Experimentally, NaSbS2 (C2/c) has an optical gap of 1.73 eV (at room temperature, by diffuse reflectance, on a powder). We ran DD-r²SCANH with spin-orbit coupling on NaSbS2 (space group C2/m) and found that its calculated VBM–CBM gap is 0.67 eV.
We ran HSE06 on rhombohedral BiNaTe<sub>2</sub> (space group R-3m) and found that its calculated VBM–CBM gap is 1.59 eV.
We ran HSE06 on tetragonal BiIn<sub>2</sub>P (space group I-42d) and found that its calculated VBM–CBM gap is 0.00 eV.
When P4Se3 (space group Pnma) is calculated with HSE06+D3, the calculated VBM–CBM gap is 2.10 eV.
When Y2Ni4GaSi3 (space group P-4m2) is calculated with r²SCAN, the calculated VBM–CBM gap is 0.00 eV.
As measured, YPO4 (I41/amd) has an optical gap of 8.55 eV (powder, 7 K, exciton peak in VUV luminescence excitation spectrum). We ran r²SCAN0 on zircon-type yttrium phosphate and found that its calculated VBM–CBM gap is 9.07 eV.
As measured, Zr0.25Nb0.75 (alloy) has a band gap of 0 eV (metallic, no gap). When ZrNb3 (space group Immm) is calculated with r²SCAN, the calculated VBM–CBM gap is 0.00 eV.
When CuMg3O4 (space group I4/mcm) is calculated with HSE06, the calculated VBM–CBM gap is 2.63 eV.
Experiment gives Ga3In2Y3O12 (Ia-3d) a band gap of 4.96 eV (powder, Cr3+-doped phosphor host). When Ga<sub>3</sub>In<sub>2</sub>Y<sub>3</sub>O<sub>12</sub> garnet is calculated with HSE06, the calculated VBM–CBM gap is 4.57 eV.
When tetragonal Sn<sub>2</sub>Ti<sub>6</sub>O (space group I4/mmm) (no spin) is calculated with r²SCAN, the calculated VBM–CBM gap is 0.00 eV.
Measurements on ZnGa2Te4 (I-4) find a band gap of 1.35 eV (defect chalcopyrite, 298 K). When defect chalcopyrite ZnGa2Te4 (space group I-4) is calculated with DD-RSH-CAM with spin-orbit coupling, the calculated VBM–CBM gap is 1.68 eV.
Measurements on Al4C3 (R-3m) find a band gap of 3.0 eV (approximate value). When hexagonal Al<sub>4</sub>C<sub>3</sub> (aluminum carbide) (space group P6<sub>3</sub>mc) is calculated with HSE06, the calculated VBM–CBM gap is 1.83 eV.
When hexagonal Mg<sub>5</sub>As<sub>3</sub>O<sub>12</sub>F (space group P6<sub>3</sub>/m) is calculated with DD-RSH-CAM with spin-orbit coupling, the calculated VBM–CBM gap is 8.08 eV.
We ran DD-r²SCANH with spin-orbit coupling on trigonal GaGeO<sub>3</sub> (space group P-31m) and found that its calculated VBM–CBM gap is 5.21 eV.
When tetragonal AgBaTeF (space group P4/nmm) is calculated with r²SCAN+rVV10, the calculated VBM–CBM gap is 2.07 eV.
When Ag3Nb7O19 (space group P63/m) is calculated with HSE06, the calculated VBM–CBM gap is 2.43 eV.
When cubic ZnMg<sub>3</sub>O<sub>4</sub> (space group Pm-3m) is calculated with r²SCAN+rVV10, the calculated VBM–CBM gap is 3.06 eV.
We ran r²SCAN+rVV10 on orthorhombic Zr<sub>2</sub>Ca<sub>3</sub>O<sub>7</sub> (space group Cmcm) and found that its calculated VBM–CBM gap is 4.05 eV.
We ran HSE06 on orthorhombic InScS<sub>3</sub> (space group Fddd) and found that its calculated VBM–CBM gap is 2.38 eV.
Experimentally, BaMoO4 (I41/a) has an optical gap of 4.3 eV (scheelite, powder, solid-state synthesis at 900 C, crystallite size 154 nm, UV-Vis absorption). When scheelite-type BaMoO4 (space group I41/a) is calculated with G0W0 with spin-orbit coupling, the calculated VBM–CBM gap is 6.60 eV.
We ran HSE06 on orthorhombic CuY<sub>2</sub>Te (space group Cmcm) and found that its calculated VBM–CBM gap is 0.00 eV.
As measured, CdAl2Se4 (I-4) has a band gap of 3.07 eV (single crystal, 85 K, transmittance and reflectance). We ran HSE06 on defect chalcopyrite CdAl2Se4 (space group I-4) and found that its calculated VBM–CBM gap is 3.13 eV.
When monoclinic Be<sub>2</sub>Si<sub>2</sub>AsP<sub>3</sub> (space group C2) is calculated with HSE06, the calculated VBM–CBM gap is 1.65 eV.
When rhombohedral Fe<sub>2</sub>MgCu<sub>3</sub>O<sub>8</sub> (space group R-3m) is calculated with r²SCAN+U, the calculated VBM–CBM gap is 0.00 eV.